Calculated properties

compound & space group & case & functional & remark & result & measured \\
\hline
Cu2Al2SeS3 & C2 & +2% uniaxial strain along [010] & HSE06 & - & calculated band gap 2.81 eV & - \\
AlGeLaZn₂ & Imm2, no. 44 & - & r2SCAN & - & density 6.265 g/cm³; mean distance to the nearest neighbour 2.642 Å; lattice constant a 4.259 Å; lattice constant b 4.276 Å; lattice constant c 10.75 Å; mean distance from the Al site to its 4 nearest neighbours 2.580 Å & - \\
Hf₃N₄ & C2/m, no. 12 & -1.5% isotropic strain within the (001) plane & PET-OMat-S (machine-learned potential) & - & volume 12.9 Å³/atom & unstrained Hf3N4 (I-43d): volume = 10.75 Å³/atom (diffraction) \\
Co₂NbZr₂ & Immm, no. 71 & +2.4% isotropic strain within the (001) plane & r2SCAN & without LO-TO splitting & highest zone-center phonon frequency 225 cm-1 & - \\